Simulation summary

r2SCAN meta-GGA gives CsRbNa2(O2)2 (P-3m1, No. 164) a static k value of 8.
HSE06 hybrid DFT predicts that NaCl-type GaN has a volume of 9 Å3/atom. Experimentally, GaN (P63mc) has a volume of 11.52 Å³/atom (diffraction).
G0W0 from r²SCAN (without spin-orbit coupling, for such light atoms) gives brannerite-type MgV2O6 a theoretical direct QP gap (G₀W₀+SOC) of 4.35 eV and a theoretical G0W0+SOC direct–fundamental gap difference of 0.00 eV.
r²SCAN+rVV10 gives Cs6CdTe4 (P63mc) (remark: without LO-TO splitting) a highest phonon wavenumber at q = 0 (without LO–TO splitting) of 122 1/cm.
r2SCAN meta-GGA predicts that LuAs2P3 (P21/m) has a volume of 21 Å3/atom.
r²SCAN+rVV10, averaged at 300 K predicts that Ba2SiP4 (I-42d) has an average effective mass of holes of 0.93 m₀.
DFT-LDA gives Ru3Rh4P4 (P-6m2, No. 187) a TDDFT absorption depth at 30.4 nm of 17.5 nm, a TDDFT absorption depth at 58.4 nm of 6.2 nm, a R(30.4 nm) from TDDFT of 1.21 % and a R(58.4 nm) from TDDFT of 25.0 %.
HSE06 hybrid DFT predicts that CsHgCl (P4/nmm, No. 129) has a theoretical energy band gap of 4.0 eV.
DFT-LDA predicts that Sn2O3 (Pmn21) has a static k value of 13.
HSE06 hybrid DFT predicts that RbKAu2I4 (I222, No. 23) has a theoretical energy band gap of 3.1 eV.
r²SCAN+rVV10 gives Ta2O3I4 (C2/m, No. 12) a formation energy of -1.7 eV per atom.
r2SCAN meta-GGA predicts that MoGaGe2 (P42/mnm, No. 136) has a formation energy of 0.0 eV per atom.